Calculated properties

GGA-PBEsol predicts that B2 cobalt monoaluminide [Pm-3m] (+2% uniaxial deformation along [001]) has a volume of 11.3 Å^3/atom. DFT-LDA gives L21 GaNi2Ta a volume of 12.5 Å^3/atom. In experiments on it, the volume is 13.05 Å³/atom (diffraction). PET-OMAD-S+D3(BJ) (machine-learned potential) predicts that LiC [Immm] (biaxial ε∥ = +0.8%, (001) plane) has a volume of 11.0 Å^3/atom. In the lab, unstrained LiC (Immm) shows a volume of 11.99 Å³/atom (diffraction). vdW-DF-cx predicts that 3R-silver indium oxide has a volume of 15.1 Å^3/atom. In experiments on it, the volume is 14.63 Å³/atom (diffraction). GGA-PBE predicts that rock salt calcium monoselenide has a volume of 26.5 Å^3/atom. GGA-PBEsol gives rock-salt HfN [Fm-3m] a volume of 11.3 Å^3/atom. In the lab, HfN (Fm-3m) shows a volume of 11.53 Å³/atom (diffraction). GGA-PBEsol predicts that body-centered cubic metallic lithium has a volume of 20.1 Å^3/atom. In the lab, Li (Im-3m) shows a volume of 21.63 Å³/atom (293 K, diffraction). GGA-PBEsol predicts that AlCu2Ni [F-43m] has a volume of 11.6 Å^3/atom.